Calculated properties

Sr2Au2CoO2S2 (I4/mmm) by HISS -> maximum local spin moment 2.654 Bohr magnetons
LiNbTe2 (P6_3/mmc) by HSE -> theoretical band gap E_g 0.86 eV
ScZrAl (I4mm) by GGA-PBEsol -> cell volume per atom 20.3 A^3/atom
BaZnAl3 (I4mm) by HSE -> frequency of the lowest Γ-point optical mode (negative values denote imaginary frequencies) 104.7 cm-1
ZrTiCSe (P-6m2) by MACE-MPA-0 (machine-learned potential) -> C44 96.20 GPa, Poisson's ratio (Hill) 0.248, longitudinal acoustic velocity (polycrystalline average) 6.526 km s⁻¹, polycrystalline shear wave velocity 3.776 km s⁻¹, Debye temperature from elastic wave velocities 505.1 K
ZnBi2F8 (C2/m) by r2SCAN+rVV10 -> E_f -2.62 eV atom⁻¹
Ti2TaRh (P4/mmm) by GGA-PBEsol -> bulk resistivity × MFP, directional mean 8.387 10⁻¹⁶ Ω m², resistivity–mean free path product in the basal plane 7.059 10⁻¹⁶ Ω m², ρλ along the c-axis 13.45 10⁻¹⁶ Ω m², Poisson's ratio (Hill) 0.365
silicon disulfide (Ibam), 6 GPa by optB86b-vdW -> cell volume per atom 19.5 A^3/atom [measured: SiS2 (I-42d) at ambient pressure: volume 21.34 Å³/atom (diffraction)]
epsilon-molybdenum trioxide, under uniaxial strain of +0.75% in the [001] direction by r2SCAN+rVV10 -> maximum distance from O to its first-shell neighbors 1.938 Å, average lateral strain -0.080 %
Ca2ReNi2 (C2/m) by GGA-PBEsol -> density 6.908 g/cc, mean nearest-neighbour distance 2.632 Å, lattice parameter along the a axis 6.429 Å, length of lattice vector b 9.104 Å, c-axis length 4.057 Å, conventional-cell β 129.0 degrees
ordered Si0.75Ge0.25SSe (P1) by rVV10 -> m_e* 0.84 m_e
Mn4Pt3Ni (P4/mmm) by r²SCAN -> magnetic moment 2.28 μB/atom
Cu2MoBr6 (R-3), +2.4% biaxial strain parallel to (0001), zero out-of-plane strain by optB86b-vdW -> magnetic moment 0.22 μB/atom
ordered Ta0.5Nb2.5N5 (Cm) by GGA-PBEsol -> E_f -1.00 eV atom⁻¹
Sb6WO12 (R-3) by GGA-PBEsol -> static dielectric constant ε_0 23.9
carbon dioxide (R-3m), 6 GPa by PBEsol+D3(BJ) (remark: without LO-TO splitting) -> maximum zone-center phonon frequency (no LO-TO splitting) 2321 cm-1 [measured: CO2 (alpha-CO2 (cubic), Pa-3): highest zone-centre phonon 2344 cm⁻¹ (film, 65 K, infrared transmission spectroscopy)]